Simulation summary

rev-vdW-DF2 run on monoclinic cobalt phosphide CoP2 in P21/c finished: theoretical band gap = 0.47 eV [experiment: band gap = 0.34 eV (powder, temperature dependence of resistivity)]